Q: What does MACE-MPA-0 (machine-learned potential) give for LiAg2Ge (space group Fm-3m) (remark: without LO-TO splitting)?
A: The highest optical phonon frequency at Γ is 312 cm⁻¹.

Task: estimate the SevenNet-l3i5 (machine-learned potential) result for HfGeSi2O8 (space group Imm2) (at 5 GPa).
Answer: cell volume per atom 9.4 Å³/atom

Q: What does LAK give for rock-salt EuO (+1% uniaxial strain along [111], other dimensions held)?
A: The mean Fermi speed is 1.350 10⁵ m/s, the largest on-site spin moment is 6.476 μB, the strain-induced change in total energy is 0.627 meV atom⁻¹ and the axial stress under uniaxial loading (tensile positive) is 1.748 GPa.
Experimentally, unstrained EuO (rock salt, Fm-3m) has an ordered moment of 6.9 μB (for Eu).

Q: What does GFN1-xTB (tight binding) give for SiGeC14 (space group Imm2)?
A: The theoretical band gap Eg is 3.15 eV.

Q: What does DFT-PBEsol give for Ge1 Ni3 Pd1 Si3 (space group #6)?
A: The unit cell dimension a is 5.300 angstrom, the lattice parameter b is 3.371 angstrom, the c is 5.756 angstrom, the mass density is 7.095 g/cm^3, the mean NN distance is 2.317 angstrom and the interaxial angle β in the conventional cell is 90.30 °.

Task: estimate the rigid-ion Morse (force field) result for O4 Si1 Ti1 (space group #26).
Answer: cell volume per atom 19.0 Å³/atom

Q: What does r2SCAN+rVV10 give for ordered AlSe0.5S0.5 (space group #187)?
A: The E_f is -0.93 eV per atom.

Q: What does PET-MAD-S 1.6 (machine-learned potential) give for F1 H2 In1 (space group #123)?
A: The incompressibility is 64 GPa.

Q: What does DFT-r2SCAN give for Mg1 O6 Pb1 Sc2 (space group #44)?
A: The me* is 0.46 mₑ.

Q: What does DFT (LDA) give for Al2 As1 In2 N3 (space group #8) (+2.4% uniaxial strain along [010], other dimensions held)?
A: The strain-induced change in total energy is 5.813 meV atom⁻¹ and the axial stress under uniaxial loading (tensile positive) is 5.053 GPa.

Q: What does PBE+U give for CsRbCr2F10 (space group P21)?
A: The cell volume per atom is 17.8 Å³/atom.

Q: What does DFT-PBE give for α-Ti3C2Si (+0.75% biaxial strain in the (11-20) plane)?
A: The unit cell dimension a is 3.088 angstrom, the c is 17.86 angstrom, the mass density is 4.433 g/cm^3, the mean NN distance is 2.215 angstrom, the shortest C–neighbor distance in the first coordination shell is 2.093 angstrom and the largest C–ligand distance in the first coordination shell is 2.204 angstrom.
Experimentally, unstrained Ti3C2Si (P63/mmc) has a density of 4.52 g/cm³ (theoretical (X-ray) density). Experimentally, unstrained Ti3C2Si (hexagonal, P63/mmc) has a = 3.062 Å.

Task: estimate the vdW-DF result for Ge.
Answer: polycrystalline shear modulus in the Voigt-Reuss-Hill approximation 38.29 GPa, isotropic Young's modulus in the Voigt–Reuss–Hill (VRH) scheme 89.49 GPa, stiffness matrix element C11 84.18 GPa and stiffness matrix element C44 45.72 GPa
In the lab, it shows a shear modulus of 56.4 GPa (isotropic-solid value), a Young's modulus of 132 GPa, a C11 of 128.9 GPa (cubic, single crystal) and a C44 of 67.2 GPa (single crystal).

Task: estimate the LAK result for Ta3AlC2 MAX phase.
Answer: mean density of states in a window of roughly ±0.4 eV centred on EF 0.154 states/eV per atom

Q: What does DFT-PBEsol give for Co1 Rh1 (space group #187) (+2% biaxial strain in the (0001) plane)?
A: The cell volume per atom is 12.6 Å³/atom.

Task: estimate the PBE+D3(BJ) result for Mo1 S1 Se1 (space group #187) (+6.75% shear strain between [11-20] and [1-100]) (remark: without LO-TO splitting).
Answer: highest optical phonon frequency at Γ 455 cm⁻¹
As measured, Mo1 S1 Se1 (P3m1) has a highest zone-centre phonon of 442 cm⁻¹ (film, 1 layer, 10 K, Raman).

Task: estimate the DFT-r2SCAN result for Ag1 Al2 Cu1 (space group #25) (+1.5% uniaxial strain along [001]).
Answer: cell volume per atom 14.9 Å³/atom

Q: What does DFT-PBEsol give for SiAl7 (space group P4/mmm)?
A: The cell volume per atom is 15.9 Å³/atom.

Q: What does optB88-vdW give for Al12 Nb1 Ta2 W1 (space group #47)?
A: The mean density of states in a window of roughly ±0.4 eV centred on EF is 0.236 states/eV per atom.

Task: estimate the revTPSS result for Al2 Lu1 O6 Y1 (space group #225) (at 8 GPa).
Answer: cell volume per atom 9.6 Å³/atom

Q: What does PET-MAD-S 1.6 (machine-learned potential) give for cubic TiAl3?
A: The polycrystalline longitudinal sound velocity is 7.321 km/s, the S-wave velocity of the polycrystalline material is 4.395 km/s and the θD from elastic constants is 580.4 K.
In experiments on TiAl3 (I4/mmm), the Debye temperature is 681 K (single crystal, 295 K, from elastic constants, ultrasonic velocities).

Q: What does DFT-PBEsol give for Bi1 Cu1 S2 (space group #156) (at 6 GPa)?
A: The cell volume per atom is 20.7 Å³/atom.
Experiment gives Bi1 Cu1 S2 (Pnma) at ambient pressure a volume of 21.81 Å³/atom (diffraction).

Q: What does DFT-PBEsol give for Ge1 Hf3 O8 (space group #12)?
A: The me* is 0.53 mₑ.

Task: estimate the DFT-PBEsol result for cubic PbTiO3 (space group #221) (started as Pm-3m) (remark: without LO-TO splitting).
Answer: highest optical phonon frequency at Γ 487 cm⁻¹
Measurements on PbTiO3 (tetragonal, P4mm) find a highest zone-centre phonon of 794 cm⁻¹ (single crystal, A1(LO3) mode, Raman).